First-principles data

- lead ruthenium oxide (PbRuO3) [Pm-3m, No. 221]: LDA DOS within ~0.2 eV of EF 0.785 states/eV per atom, degree of spin polarisation around EF 3.48 %, maximum spin magnetic moment on a single atom 0.634 μB
- BiTe (bismuth monotelluride) [R-3m, No. 166], +1% equibiaxial strain in (0001): r²SCAN DOS within ~0.2 eV of EF 0.637 states/eV per atom
- rock-salt niobium carbide: GGA-PBEsol DOS within ~0.2 eV of EF 0.362 states/eV per atom, average band velocity magnitude at EF 8.189 10⁵ m/s, direction-averaged Drude plasma frequency 7.581 eV, bulk resistivity × MFP, directional mean 7.068 10⁻¹⁶ Ω m²
- rock-salt gadolinium nitride: PW91 DOS within ~0.2 eV of EF 0.046 states/eV per atom, degree of spin polarisation around EF 85.55 %, maximum spin magnetic moment on a single atom 7.122 μB; vs experiment: GdN (Fm-3m): ordered moment 7 μB (film, 79.4 nm, for Gd, SQUID saturation magnetisation)
- Ru-Ni-Al compound RuNiAl2 [P4/mmm, No. 123]: r²SCAN DOS within ~0.2 eV of EF 0.338 states/eV per atom, average band velocity magnitude at EF 5.447 10⁵ m/s
- zirconium molybdenum nitride (ZrMoN2) [P-6m2, No. 187], shear strain of +3% between the [1-100] and [11-20] directions: RPBE DOS within ~0.2 eV of EF 0.526 states/eV per atom
- PbGe5C2 [P3m1, No. 156], under 16 GPa: SCAN (remark: doubtful: the k-mesh, or the interpolation on it, may be too coarse) DOS within ~0.2 eV of EF 0.251 states/eV per atom
- potarite (PdHg) [P4/mmm], +4.5% biaxial strain in the (001) plane: AM05 DOS within ~0.2 eV of EF 0.399 states/eV per atom, average band velocity magnitude at EF 7.954 10⁵ m/s, energy relative to the unstrained structure 16.75 meV atom⁻¹, average in-plane stress (tensile positive) 1.875 GPa